First-principles data

RPBE run on NiSi2 (space group Fm-3m, cubic), at 4.5 GPa finished: calculated bandgap energy = 0.00 eV
GGA-PBE run on ordered Na0.5Li0.5BaAs (space group P-62m, hexagonal) finished: E_form = -0.90 eV atom⁻¹
PET-OMAD-S+D3(BJ) (machine-learned potential) run on Ti2PbBaO6 (space group Amm2, orthorhombic), +1.5% biaxial strain in (001), no Poisson relaxation finished: elastic strain energy = 6.328 meV/atom, mean in-plane stress σ∥ (positive = tensile) = 5.317 GPa
RPBE run on ScTiN2 (space group Pmmn) finished: E_form = -1.63 eV atom⁻¹
r2SCAN meta-GGA run on Pb2HfSnO6 (space group P4/mmm), at 20 GPa finished: reciprocal of the direction-averaged inverse hole effective mass = 0.478 m_e
GFN1-xTB (tight binding) run on Ag7Li (space group Fm-3m, cubic) finished: compression modulus = 94 GPa
GGA-PBE run on TaScSr2O6 (space group P4/mmm, tetragonal) (remark: doubtful) finished: reciprocal of the direction-averaged inverse hole effective mass = 1.473 m_e
GGA-PBEsol run on manganochromite (Cr2MnO4), using the CuCr2O4 cell parameters finished: largest atomic spin magnetic moment = 3.609 Bohr magnetons
PBE+D3(BJ) run on Au2AgIn2 (space group P3m1), +1.5% biaxial strain in the (0001) plane finished: V/N = 20.5 Å³ per atom
MACE-MPA-0 (machine-learned potential) run on SnHfO4 (space group P-4m2, tetragonal) finished: V/N = 11.5 Å³ per atom
GGA-PBEsol run on delta2-MoN, +4.5% strain applied along the [11-20] axis finished: D(E) averaged from about 0.2 eV below to about 0.2 eV above EF = 0.485 states/eV per atom, average electron speed at the Fermi level = 6.654 10⁵ m/s, elastic strain energy = 28.17 meV/atom, uniaxial stress (+ tensile, − compressive) = 20.20 GPa
r2SCAN+rVV10 run on Sn2ZrPb3O9 (space group Cmmm, orthorhombic) (remark: doubtful) finished: reciprocal of the direction-averaged inverse hole effective mass = 0.612 m_e
MACE-MPA-0 (machine-learned potential) run on CaCuNiP2 (space group I-4m2) finished: min. optical phonon freq. at Γ (imag. as negative) = 81.92 cm^-1
r2SCAN+D3(BJ) run on CuGaO2 (space group I4mm), at 16 GPa finished: average electron speed at the Fermi level = 6.070 10⁵ m/s
GGA-PBEsol run on GaAl5N6 (space group P3m1, trigonal) finished: V/N = 10.6 Å³ per atom
GFN1-xTB (tight binding) run on ordered ZrW0.5Mo0.5S4 (space group P3m1, trigonal) (remark: doubtful: it relaxed to a cell whose proportions differ from the given one's by over 8%) finished: V/N = 19.2 Å³ per atom
DFT-LDA run on ordered Ga0.5In0.5N (space group P-4m2, tetragonal), at 1.5 GPa finished: calculated min. direct gap = 0.428 eV [lab value: Ga0.5In0.5N (alloy, wurtzite, P63mc): band gap = 1.75 eV (film, 295 K, optical absorption)]
GGA-PBE run on HfTi3O8 (space group C222) finished: electron effective mass = 0.66 m_e
DFT-LDA run on CoNi3N (space group R3m, rhombohedral) finished: total magnetic moment per atom = 0.06 μB/atom
DFT-LDA run on Zn2MgO3 (space group C2/m, monoclinic), +1.6% strain applied along the [100] axis finished: electron effective mass = 0.24 m_e
GGA-PBEsol run on BiAu2Ag (space group F-43m, cubic) finished: D(E) averaged from about 0.2 eV below to about 0.2 eV above EF = 0.398 states/eV per atom, average electron speed at the Fermi level = 9.940 10⁵ m/s
GGA-PBEsol run on rock-salt LaAs (space group Fm-3m), at 1 GPa (remark: doubtful) finished: D(E) averaged from about 0.2 eV below to about 0.2 eV above EF = 0.121 states/eV per atom
GGA-PBEsol run on Pt5Rh3 (space group I4/mmm), +1% biaxial strain in the (001) plane finished: perpendicular strain ε⊥ along the (001) normal = -1.163 %
GGA-PBEsol run on TiCrN2 (space group P-6m2) finished: D_calc = 5.275 g/cm3, mean nearest-neighbour distance = 1.943 Å, a = 3.366 Å, unit-cell parameter c = 4.103 Å, mean Cr-site bond distance (CN = 4) = 1.970 Å